{"compound": "Tl₄GeTe₃", "space_group": "I4/mcm, No. 140", "method": "r2SCAN+rVV10", "D_calc [g cm⁻³]": 8.69, "E_hull (compound itself excluded from the hull) [meV per atom]": 75, "E_coh per atom [eV/atom]": 2.84, "DOS at EF [per eV per atom]": 0.01}
{"compound": "MnAuF₆", "space_group": "I4/mmm, No. 139", "method": "DFT-r2SCAN", "heat of formation [eV/atom]": -1.9}
{"compound": "Bi₂Ti₂O₅Se₂", "space_group": "I4/mmm, No. 139", "method": "DFT-HSE06", "heat of formation [eV/atom]": -1.9}
{"compound": "hexagonal antiperovskite caesium auride oxide", "space_group": "P6₃/mmc, No. 194", "method": "DFT-PBE", "net magnetic moment μ [μB per atom]": 0.0}
{"compound": "RbC2O4F", "space_group": "P4/mbm", "method": "DFT-r2SCAN", "heat of formation [eV/atom]": -1.7}
{"compound": "NaMg3AlS5", "space_group": "P1", "method": "r2SCAN+rVV10", "atomic volume [Å³ per atom]": 18}
{"compound": "Rb₂KFeF₆", "space_group": "Fm3̄m, No. 225", "system": "start: r²SCAN", "method": "G0W0@r2SCAN", "G₀W₀(r²SCAN) bandgap [eV]": 6.70, "minimum spin-conserving direct band gap (r2SCAN+G0W0) [eV]": 8.49, "spin splitting of the conduction band edge (r2SCAN+G0W0) [eV]": 1.65, "spin splitting ΔE_VBM (G₀W₀/r²SCAN) [eV]": 2.03}
{"compound": "RbCaCl3", "space_group": "R-3c", "method": "DD-RSH-CAM with spin-orbit coupling", "theoretical difference between the lowest direct and fundamental band gaps (E_dir − Eg) in DD-RSH-CAM [eV]": 0.00}
{"compound": "Cd₂P₂Se₆ (cadmium phosphorus triselenide)", "space_group": "P3̄1c, No. 163", "method": "DFT-HSE06", "theoretical Eg^dir [eV]": 2.39}
{"compound": "K3Mn2P2F", "space_group": "I4/mmm", "system": "start: HSE06", "method": "G0W0@HSE06", "G₀W₀(HSE06) fundamental gap [eV]": 1.62, "smallest same-spin direct gap from G0W0 on top of HSE06 [eV]": 1.62, "splitting between majority- and minority-spin conduction band edges in HSE06-based G0W0 [eV]": 0.00, "valence band edge spin splitting (HSE06+G0W0) [eV]": 0.00}
{"compound": "Mn₂Ni₄InSn", "space_group": "P4/mmm, No. 123", "method": "DFT-r2SCAN", "D_calc [g cm⁻³]": 8.81, "E_hull (compound itself excluded from the hull) [meV per atom]": 30, "E_coh per atom [eV/atom]": 4.07, "DOS at EF [per eV per atom]": 0.60}
{"compound": "Gd₂YbTlN", "space_group": "P4/mmm, No. 123", "method": "DFT-r2SCAN", "heat of formation [eV/atom]": -1.0}
{"compound": "Cs₂AuSn", "space_group": "I4̄2m, No. 121", "method": "DFT-PBE", "D_calc [g cm⁻³]": 4.40, "E_hull (compound itself excluded from the hull) [meV per atom]": 20, "E_coh per atom [eV/atom]": 2.22}
{"compound": "N2TeS2Cl2", "space_group": "C2/c", "method": "r2SCAN+D4", "net magnetic moment μ [μB per atom]": 0.0}
{"compound": "OsSBr₇", "space_group": "Cm, No. 8", "method": "r2SCAN+rVV10", "largest site-resolved magnetic moment [Bohr magnetons]": 1.41, "saturation magnetization [T]": 0.00, "E(lowest non-FM order) − E(FM) [meV per magnetic atom]": -43}
{"compound": "PmIr2P2", "space_group": "P4/nmm", "method": "DFT-r2SCAN", "D_calc [g cm⁻³]": 11.95, "E_hull (compound itself excluded from the hull) [meV per atom]": -59, "DOS at EF [per eV per atom]": 0.29}
{"compound": "Al₃CrO₆", "space_group": "C2/m, No. 12", "system": "double counting: following, kelvin: 600", "method": "PBEsol+DMFT at 600 K, paramagnetic", "paramagnetic bandgap Eg calculated with DMFT [eV]": 2.8, "largest dynamically screened local magnetic moment along a single axis in the paramagnetic phase (DMFT) [Bohr magnetons]": 3.0, "maximum DMFT instantaneous local moment √⟨m_z²⟩ [Bohr magnetons]": 3.09}
{"compound": "Sr2NiRuO6", "space_group": "I4/m", "method": "r2SCAN+U", "largest site-resolved magnetic moment [Bohr magnetons]": 1.72, "saturation magnetization [T]": 0.39, "magnitude of the spin polarisation of the Fermi-level density of states [%]": 100, "E(lowest non-FM order) − E(FM) [meV per magnetic atom]": 24}
{"compound": "defect stannite zinc indium selenide", "method": "a fit to the RPA's screening (on r2SCAN's bands)", "screening wavenumber [Å⁻¹]": 1.19}
{"compound": "UO2F2", "space_group": "R-3m", "method": "DFT-r2SCAN", "atomic volume [Å³ per atom]": 17, "measured": "volume 16.03 Å³/atom (diffraction)"}
{"compound": "LaMg₂PtIn₂", "space_group": "Cmcm, No. 63", "method": "DFT-r2SCAN", "atomic volume [Å³ per atom]": 24}
{"compound": "NaZr₂VSe₄", "space_group": "R3̄m, No. 166", "method": "r2SCAN+rVV10", "atomic volume [Å³ per atom]": 21}
{"compound": "Cd₃MnTe₄", "space_group": "Pnma, No. 62", "method": "r2SCAN+rVV10", "D_calc [g cm⁻³]": 5.54, "E_hull (compound itself excluded from the hull) [meV per atom]": 31, "E_coh per atom [eV/atom]": 2.68}
{"compound": "KVO₃ (potassium vanadium trioxide)", "space_group": "R3̄, No. 148", "method": "DFT-r2SCAN", "net magnetic moment μ [μB per atom]": 0.0}
{"compound": "RbF₃", "space_group": "P2₁3, No. 198", "method": "DFT-r2SCAN", "net magnetic moment μ [μB per atom]": 0.0}
{"compound": "Ca₄LaMg₄In", "space_group": "P4/m, No. 83", "method": "DFT-r2SCAN", "net magnetic moment μ [μB per atom]": 0.0}
{"compound": "KLi2LaAs2", "space_group": "P-3m1", "method": "DFT-HSE06", "theoretical energy gap [eV]": 1.5}
{"compound": "Ba3Al4Ge4", "space_group": "P-6m2", "method": "DFT-r2SCAN", "heat of formation [eV/atom]": -0.4}
{"compound": "K₄BeP₂", "space_group": "R3̄m, No. 166", "system": "gap: HSE06, wavelength: 589, thickness: 500", "method": "r2SCAN with independent particles and HSE06's gap, where absorption reaches 1 per μm", "remark": "0.76 eV above the gap", "E(α = 1 μm⁻¹) [eV]": 2.62}
{"compound": "Ti₂Ru₄GeSi", "space_group": "P4/mmm, No. 123", "method": "DFT-r2SCAN", "D_calc [g cm⁻³]": 9.24, "E_hull (compound itself excluded from the hull) [meV per atom]": 2, "E_coh per atom [eV/atom]": 6.25}
{"compound": "Lu₂NbO₅(OH)", "space_group": "P2₁, No. 4", "method": "G0W0@r2SCAN", "lowest direct r2SCAN+G0W0 bandgap [eV]": 6.01, "r2SCAN-based G0W0 direct–fundamental gap difference [eV]": 0.09}
{"compound": "GdCo2Ni3", "space_group": "P6/mmm", "method": "DFT-r2SCAN", "largest site-resolved magnetic moment [Bohr magnetons]": 7.17, "saturation magnetization [T]": 0.39, "magnitude of the spin polarisation of the Fermi-level density of states [%]": 79, "E(lowest non-FM order) − E(FM) [meV per magnetic atom]": -27}